First-principles data

formula & symmetry & system & theory & remark & result & expt. \\
\hline
In4Te2SeS & P3m1 & - & PET-OMAD-S+D3(BJ) (machine-learned potential) & - & V/N 29 Å³/atom & - \\
Ni2MnGa & Fm-3m & -0.75% uniaxial strain along [111] & PBEsol & - & DOS near EF (about ±0.2 eV) 0.671 states/eV per atom; average Fermi velocity 4.245 10⁵ m/s; spin polarization ratio near the Fermi energy -32.25 %; largest atomic spin magnetic moment 3.288 μ_B; elastic strain energy 0.652 meV atom⁻¹; applied uniaxial stress (σ > 0 for tension) -2.366 GPa & unstrained Ni2MnGa (L2_1, Fm-3m): ordered moment 3.86 μB (for Mn) \\
CoPd2Ni & P4/mmm, no. 123 & (110) biaxial strain, ε = -1.5% & PBE & - & magnetic moment 0.8 μB/atom & - \\
ordered Ge0.25Si0.75 & R3m, no. 160 & (0001) biaxial strain, ε = +3% & PBE & without LO-TO splitting & highest-frequency Γ mode without LO–TO splitting 464 cm⁻¹ & Ge0.25Si0.75 (diamond-type random alloy, Fd-3m): highest zone-centre phonon 502 cm⁻¹ (film, 300 K, Raman scattering) \\
BaSrNb2O6 & Fm-3m, no. 225 & using the BaSrTi2O6 cell parameters & PBEsol & - & theoretical VBM–CBM gap 0.0 eV & - \\
HfSnF8 & P2 & - & PET-MAD-S 1.6+D3(BJ) (machine-learned potential) & - & V/N 12 Å³/atom & - \\
YAlO3 & R-3c, no. 167 & (0001) biaxial strain, ε = +1% & PBEsol & - & mean electronic dielectric constant ε∞ 4.283; orientationally averaged refractive index in the long-wavelength limit 2.070; double refraction (ne − no) -0.053 & unstrained YAlO3 (Pnma): refractive index 1.938 (at 589 nm), size of the birefringence 0.017 (single crystal, at 589 nm); unstrained YAlO3 (orthorhombic distorted perovskite (Pbnm), Pnma): electronic permittivity 3.625 (single crystal, along b, 300 K, spectroscopic ellipsometry) \\
TiIrO4 & Cmmm, no. 65 & - & LDA & - & DOS near EF (about ±0.2 eV) 0.348 states/eV per atom & - \\
TiVO4 & - & nanosheet, uniaxial strain of -0.75% in the sheet plane, transverse to the shortest primitive vector & PBEsol & - & in-plane transverse strain 0.220 % & - \\
BaNi2N2O8 & R-3, no. 148 & - & PBEsol & - & V/N 10 Å³/atom & - \\
Sc2Ge2Te5 & P-3m1 & - & optB88-vdW & - & heat of formation -0.8 eV atom⁻¹ & - \\
CoPd & R-3m & -1% uniaxial strain along [0001] & MEAM (force field) & - & V/N 13 Å³/atom & - \\
AlB3As4 & C2/m, no. 12 & - & PBE+D3(BJ) & - & heat of formation 0.2 eV atom⁻¹ & - \\
Rh2NiAgAl12 & I4/mmm, no. 139 & at 2 GPa & PBEsol & - & ΔV/V0 -1.699 % & - \\
Mg2Cd2SeTe3 & Amm2, no. 38 & - & r2SCAN & doubtful: it includes the strain energy of another functional's geometry & heat of formation -0.9 eV atom⁻¹ & - \\
CuAuSn8 & C222 & - & PBE & - & V/N 26 Å³/atom & - \\
Cd2HgZnS4 & P3m1, no. 156 & (0001) biaxial strain, ε = +1.6% & PBE & - & mh* (harmonic average over directions) 0.265 m_e; elastic strain energy 3.302 meV atom⁻¹; ⟨σ∥⟩ (tension positive) 1.423 GPa & - \\
CdZnGa4O8 & F-43m, no. 216 & uniaxial [110] strain of +2.4%, laterally clamped & HSE06@PBE & - & theoretical Eg (direct) 3.376 eV & - \\
Ruddlesden-Popper La2CoO4 & I4/mmm, no. 139 & uniaxial [100] strain of +2%, laterally clamped & PBE & - & average distance from each atom to its closest neighbor 2.157 Å; d_min(O–first shell) 1.918 Å; longest O–neighbour distance in the first coordination sphere 2.328 Å & - \\
α-Ge3N4 & - & - & LDA & - & theoretical Eg (direct) 2.892 eV & - \\
TaMoS2Se2 & P3m1, no. 156 & (0001) biaxial strain, ε = -1.5% & optB88-vdW & - & DOS near EF (about ±0.4 eV) 0.366 states/eV per atom & - \\
TiVCN & P4/mmm, no. 123 & +3% [001] uniaxial strain & r2SCAN & - & DOS near EF (about ±0.2 eV) 0.538 states/eV per atom; average Fermi velocity 4.840 10⁵ m/s & - \\
Mn3SnAs4O16 & Pm, no. 6 & - & PBE+U & - & V/N 14 Å³/atom & - \\
InGaPBi & R3m, no. 160 & - & PBE & - & heat of formation -0.1 eV atom⁻¹ & - \\